## Nb5 P3 (Pnma)
r2SCAN results
n(Nb 4d) per atom summed over filled states: 4.4
niobium 4d band centre (filled states only, Fermi level at zero): -3.02 eV
n(P 3p) per atom summed over filled states: 3.5
phosphorus 3p band centre (filled states only, Fermi level at zero): -4.94 eV

## Br4 Ge1 Tl2 (C2/m)
HSE06 results
calculated minimum direct band gap: 2.19 eV
calculated band gap in the presence of spin-orbit coupling: 2.09 eV
calculated min. direct gap (incl. SOC): 2.09 eV

## Ga4 Rh1 Sr1 (Pmma)
r2SCAN results
ε′(633 nm): 0.26
imaginary part of the dielectric constant at a wavelength of 633 nm: 29

## Cl6 K2 Pu1 (C2/m)
r²SCAN+U results
spin splitting between the valence band edges: 0.52 eV
absolute difference between majority- and minority-spin CBM energies: 1.11 eV

## Ga3 Ru1 Y10 (P6$_{3}$/mmc), Ru-99 Moessbauer spectrometry
r2SCAN results
isomeric shift of ruthenium referred to Ru metal: 0.36 mm/s
Ru quadrupole coupling constant: 0.75 mm/s
ruthenium electric field gradient (V$_{zz}$): 9.67 ×10²¹ V/m²
quadrupole asymmetry parameter for ruthenium: 0.00

## ordered Ti$_{2}$Ga$_{0.5}$Al$_{0.5}$O (P-6m2)
r2SCAN results
mean Bader atomic volume of titanium: 10.9 Å³
mean Bader atomic volume of gallium: 19.1 Å³
mean Bader atomic volume of aluminum: 18.9 Å³
mean Bader atomic volume of oxygen: 10.1 Å³

## rutile MnF$_{2}$
r²SCAN+U results
elastic tensor component C$_{11}$: 106 GPa
elastic tensor component C$_{12}$: 86.5 GPa
elastic tensor component C$_{13}$: 76.2 GPa
elastic tensor component C$_{33}$: 168 GPa
elastic tensor component C$_{44}$: 29.3 GPa
elastic tensor component C$_{66}$: 72.4 GPa
experiment: C11 105 GPa (single crystal, 200 K, ultrasonic velocity), C12 81.6 GPa (rutile, single crystal, ultrasonic light diffraction), C13 70.7 GPa (rutile, single crystal, 300 K, ultrasonic velocity), C33 169.1 GPa (single crystal, 200 K, ultrasonic velocity), C44 30.9 GPa (295 K, average of earlier room-temperature measurements), C66 69.4 GPa (rutile, single crystal, resonance frequency)

## Bi3 Mg1 O8 Zn2 (P-1)
r2SCAN results
elastic tensor component C$_{11}$: 157 GPa
elastic tensor component C$_{12}$: 61.9 GPa
elastic tensor component C$_{13}$: 53.9 GPa
elastic tensor component C$_{22}$: 166 GPa
elastic tensor component C$_{23}$: 53.9 GPa
elastic tensor component C$_{33}$: 111 GPa

## Al1 Ca2 O5 Rh1 (Cmc2$_{1}$)
r2SCAN results
n(Al 3p) per atom summed over filled states: 0.7
VBM-referenced center of mass of the occupied Al 3p partial DOS: -5.10 eV
n(Rh 4d) per atom summed over filled states: 7.4
VBM-referenced center of mass of the occupied Rh 4d partial DOS: -2.36 eV
n(O 2p) per atom summed over filled states: 5.2
VBM-referenced center of mass of the occupied O 2p partial DOS: -3.69 eV

## C4 Rh1 Y3 (Immm)
r2SCAN results
ρλ along the worst axis: 63.4 ×10⁻¹⁶ Ω m²

## Au1 Bi2 La1 (P4/nmm)
r²SCAN+rVV10 results
unscreened free-carrier plasma energy ħω_p: 4.45 eV
smallest principal value of unscreened ħω_p: 2.68 eV
energy of the lowest plasmon mode: 12.14 eV
localized surface plasmon resonance quality factor −ε$_{1}$/ε$_{2}$ at 633 nm: 0.14
solar absorptivity of the opaque material: 39 %
luminous transmittance of a 10 nm thick film: 20 %

## C16H16Cl2GaNO3 (P-1)
r²SCAN+rVV10 shifted to the HSE06 gap results
long-wavelength refractive index: 1.86
high-frequency relative permittivity: 3.48
refractive index at a wavelength of 589 nm: 2.02
long-wavelength birefringence: 0.501
589 nm birefringence: 0.728
photon energy at which the direct absorption coefficient reaches 1 μm⁻¹: 2.58 eV